Calculated properties

PBE+D3(BJ) predicts that W₃MoS₄Se₄ in P-6m2 has a lattice constant a of 3.214 Å, a lattice constant c of 24.88 Å, a density of 8.141 g/cm³ and a mean distance to the nearest neighbour of 2.471 Å.

PET-OMat-S (machine-learned potential) predicts that HfNbTiN₃ in Imm2 has a bulk modulus of 267 GPa.

revPBE predicts that fluorite-type PtSn₂ has a density of states within about 0.2 eV of the Fermi level of 0.358 states/eV per atom and a mean Fermi velocity of 9.127 10⁵ m/s.

PET-MAD-S 1.6+D3(BJ) (machine-learned potential) predicts that ZrPtSi in F-43m has a volume of 18.7 Å³/atom. Experimentally, ZrPtSi (Pnma) has a volume of 16.17 Å³/atom (295 K, diffraction).

PBEsol predicts that TiO₂ in Fm-3m (constrained to the HfO₂ lattice) has a hole mass (harmonic mean over directions) of 0.566 m_e. In experiments on unstrained TiO2 (anatase, I41/amd), the hole mass is 0.8 m_e (298 K).

PBEsol gives Pb6Ge5Sn in P3m1 a density of 8.965 g/cm³, a mean distance to the nearest neighbour of 2.878 Å, a lattice constant a of 3.386 Å, a lattice constant c of 32.17 Å and a mean distance from the Pb site to its 4 nearest neighbours of 3.310 Å.

r2SCAN predicts that ordered Ti₀.₅Zr₀.₅O₂ in I4₁/a (remark: doubtful: it includes the strain energy of another functional's geometry) has a formation energy of -3.55 eV/atom. Measurements on ZrTiO4 (Pbcn) find a formation enthalpy of -2024.1 kJ/mol (298 K).

PET-OMAD-S (machine-learned potential) predicts that beta′-AgZn in Pm-3m (ε_[111] = +0.5%, uniaxial) has a volume of 15.2 Å³/atom. Measurements on unstrained AgZn (Pm-3m) find a volume of 15.72 Å³/atom (diffraction).